DFT results

LDA+SOC predicts that PtNiGe2 (Pmn21) (+1% biaxial strain in the (001) plane) has a calculated VBM–CBM gap of 0.00 eV.
HSE predicts that ZrTiO<sub>4</sub> (#115) has a calculated smallest direct gap of 3.906 eV. When ZrTiO4 (alloy, Pbcn) is measured, the band gap is 3.65 eV (diffuse reflectance at room temperature).